{"formula": "Zn5Se4Te", "sg": "C2/m", "xc": "DFT-LDA", "density of electronic states g(E) within roughly 0.2 eV on either side of the Fermi level [states/eV per atom]": 0.256}
{"formula": "Ta2CoAl3", "sg": "R-3m", "case": "under uniaxial strain of +1% in the [11-20] direction, other dimensions fixed", "xc": "DFT (r2SCAN)", "density of electronic states g(E) within roughly 0.2 eV on either side of the Fermi level [states/eV per atom]": 0.756, "energy difference ΔE with respect to the unstrained lattice [meV/atom]": 1.520, "uniaxial stress (tension positive) [GPa]": 3.269}
{"formula": "Nb5Mo3", "sg": "Cmmm", "xc": "hybrid DFT (HSE06)", "density of electronic states g(E) within roughly 0.2 eV on either side of the Fermi level [states/eV per atom]": 0.723}
{"formula": "TiPtS2Se2", "sg": "C2/m", "case": "on the lattice of SnPtS2Se2", "xc": "vdW-DF-cx", "density of electronic states g(E) within roughly 0.2 eV on either side of the Fermi level [states/eV per atom]": 0.303}
{"formula": "CuGaO2 (copper gallium oxide)", "sg": "I-42d", "xc": "DFT (PBEsol)", "density of electronic states g(E) within roughly 0.2 eV on either side of the Fermi level [states/eV per atom]": 0.531, "energy per atom referenced to the R-3m structure [meV/atom]": 166.3}
{"formula": "NbRuIrCo", "sg": "Pmmm", "case": "P = 6 GPa", "xc": "MGGAC", "density of electronic states g(E) within roughly 0.2 eV on either side of the Fermi level [states/eV per atom]": 0.699, "⟨v_F⟩ [10⁵ m/s]": 4.550}
{"formula": "TiIn4N5", "sg": "I-4m2", "xc": "r2SCAN+rVV10", "density of electronic states g(E) within roughly 0.2 eV on either side of the Fermi level [states/eV per atom]": 0.225}
{"formula": "Ir (iridium)", "xc": "MGGAC", "density of electronic states g(E) within roughly 0.2 eV on either side of the Fermi level [states/eV per atom]": 0.891, "⟨v_F⟩ [10⁵ m/s]": 7.976, "direction-averaged Drude plasma frequency [eV]": 10.57, "direction-averaged ρλ [10⁻¹⁶ Ω m²]": 3.810, "experiment": "Ir (Fm-3m): product of resistivity and mean free path = 3.8 10⁻¹⁶ Ω m² (film, 295 K, by Fuchs' model, Fuchs-Sondheimer fit of resistivity against thickness)"}
{"formula": "SnSi2", "sg": "I41/amd", "case": "at the lattice parameters of GeSi2", "xc": "DFT (r2SCAN)", "density of electronic states g(E) within roughly 0.2 eV on either side of the Fermi level [states/eV per atom]": 0.024}
{"formula": "Ti3S", "sg": "R-3c", "xc": "DFT (PBEsol)", "density of electronic states g(E) within roughly 0.2 eV on either side of the Fermi level [states/eV per atom]": 0.978}
{"formula": "Ba2MgInZn2Ga4", "sg": "C222", "case": "-1.5% biaxial strain in the (001) plane, other dimensions held", "xc": "PBEsol+D3(BJ)", "remark": "doubtful", "density of electronic states g(E) within roughly 0.2 eV on either side of the Fermi level [states/eV per atom]": 0.421}
{"formula": "WFe2", "sg": "Fd-3m", "xc": "r2SCAN+SOC", "density of electronic states g(E) within roughly 0.2 eV on either side of the Fermi level [states/eV per atom]": 0.962, "maximum site-projected spin moment [μ_B]": 2.486, "largest orbital moment magnitude on any atom [μ_B]": 0.081}